{"formula": "Au₃Pt", "sg": "C2/m", "case": "under biaxial strain of +2.4% in the (001) plane, other dimensions fixed", "xc": "EAM (force field)", "remark": "without LO-TO splitting", "highest-frequency Γ mode without LO–TO splitting [cm^-1]": 113}
{"formula": "Ga₂Ni₃Mn", "sg": "P-3m1", "case": "(0001) biaxial strain, ε = +1.5%", "xc": "MS-PBEl", "magnetization M [μB/atom]": 0.75}
{"formula": "D022 Al₃Ta", "case": "under +0.75% shear between [100] and [001]", "experiment": "unstrained Al3Ta (I4/mmm): band gap = 0 eV (metallic, no gap)", "xc": "DFT (LDA)", "theoretical band-gap energy [eV]": 0.00}
{"formula": "CuAuAgSbS₄", "sg": "P222", "xc": "DFT (PBEsol)", "remark": "doubtful: the gap is so narrow that the bands may be inverted", "conduction-band effective mass [m_0]": 0.79}
{"formula": "AlGa₅P₄As₂", "sg": "P3m1", "case": "ε_[11-20] = -2%, uniaxial", "xc": "DFT (PBEsol)", "strain energy [meV atom⁻¹]": 3.245, "stress along the uniaxial loading direction (positive for tension) [GPa]": -2.479}
{"formula": "YPd7", "sg": "Fm-3m", "xc": "SevenNet-l3i5 (machine-learned potential)", "polycrystalline shear modulus in the Voigt-Reuss-Hill approximation [GPa]": 46.35, "aggregate Young's modulus Y (VRH) [GPa]": 126.5, "second-order elastic constant C11 [GPa]": 188.5, "second-order elastic constant C12 [GPa]": 138.6, "second-order elastic constant C44 [GPa]": 70.11, "Hill-averaged Poisson ratio": 0.364}
{"formula": "TiNbGe", "sg": "P-62m", "xc": "r²SCAN+rVV10", "remark": "doubtful: the average over energy may be far from the value at the Fermi level itself, and can even change the other way", "density of states N(E) averaged over approximately EF ± 0.2 eV [states/eV per atom]": 0.676}
{"formula": "TeSe₃O", "sg": "P1", "case": "(010) biaxial strain, ε = -1%", "xc": "DFT (PBEsol)", "remark": "without LO-TO splitting", "highest-frequency Γ mode without LO–TO splitting [cm^-1]": 543}
{"formula": "ZnAl4As4S", "sg": "R3m", "case": "+1.6% biaxial strain in the (0001) plane", "xc": "DFT (PBEsol)", "V/N [Å³ per atom]": 22.7}
{"formula": "HfMoSi", "sg": "Ima2", "xc": "DFT (r2SCAN)", "electron-phonon resistivity at 300 K [micro-ohm cm]": 50.2}
{"formula": "HgCd₂Mg₃S₆", "sg": "P3m1", "xc": "DFT (PBEsol)", "minimum optical phonon frequency ω_min at the Γ point (imaginary modes negative) [cm^-1]": 24.75}
{"formula": "RuIr2", "sg": "P-3m1", "xc": "PET-OMAD-S (machine-learned potential)", "remark": "without LO-TO splitting", "highest-frequency Γ mode without LO–TO splitting [cm^-1]": 225}
{"formula": "MgPbSeS", "sg": "P1", "xc": "DFT (r2SCAN)", "remark": "without LO-TO splitting", "highest-frequency Γ mode without LO–TO splitting [cm^-1]": 366}
{"formula": "Nb₂SrO₆", "sg": "C2/m", "experiment": "Nb2SrO6 (P21/c): volume = 13.18 Å³/atom (diffraction)", "xc": "DFT (PBEsol)", "V/N [Å³ per atom]": 14.5}
{"formula": "GeSbSe₃", "sg": "R3m", "case": "in the GeSbTe₃ lattice", "xc": "SCAN+rVV10", "theoretical band-gap energy [eV]": 0.00}
{"formula": "ordered Hg₀.₅Mg₀.₅Se₀.₇₅Te₀.₂₅", "sg": "P-4m2", "xc": "DFT (LDA)", "second-order elastic constant C33 [GPa]": 54.09, "second-order elastic constant C44 [GPa]": 21.71, "Hill-averaged Poisson ratio": 0.365, "polycrystalline longitudinal elastic wave velocity vl [km s⁻¹]": 3.411, "transverse acoustic velocity vT in polycrystalline form [km s⁻¹]": 1.571, "elastic Debye temperature θD [K]": 173.5}
{"formula": "InHg₂KSe₄", "sg": "I222", "xc": "GW (G0W0@HSE06)", "theoretical band-gap energy [eV]": 2.79}
{"formula": "In₂MgP₂", "sg": "P6₃/mmc", "xc": "hybrid DFT (HSE06)", "remark": "doubtful: it includes the strain energy of another functional's geometry", "formation energy from the elements [eV atom⁻¹]": -0.36}
{"formula": "CdRbP", "sg": "P6₃/mmc", "xc": "TPSS", "theoretical band-gap energy [eV]": 0.29}
{"formula": "ordered BaZn₁.₅Cd₀.₅O₃", "sg": "C2", "xc": "DFT (PBEsol)", "polycrystalline shear modulus in the Voigt-Reuss-Hill approximation [GPa]": 46.96, "aggregate Young's modulus Y (VRH) [GPa]": 123.8, "highest Gamma-point phonon wavenumber of the calculated cell [cm^-1]": 584.8, "excess enthalpy over a mechanical mixture of Immm BaZn₂O₃ and Immm BaCd₂O₃ [meV atom⁻¹]": 16.60, "Hill-averaged Poisson ratio": 0.318, "polycrystalline longitudinal elastic wave velocity vl [km s⁻¹]": 5.084}
{"formula": "Ni₂CoY₃", "sg": "P4/mmm", "xc": "MACE-MPA-0 (machine-learned potential)", "V/N [Å³ per atom]": 19.4}
{"formula": "IrCsS₂", "sg": "R3m", "xc": "DFT (PBEsol)", "theoretical band-gap energy [eV]": 1.26}
{"formula": "AgZn₅", "sg": "P4/mmm", "xc": "MACE-MPA-0 (machine-learned potential)", "V/N [Å³ per atom]": 15.4}
{"formula": "Ru4Al3In9", "sg": "P1", "case": "+2.4% biaxial strain in the (001) plane, other dimensions held", "xc": "TPSSh", "theoretical minimum direct band gap [eV]": 0.911}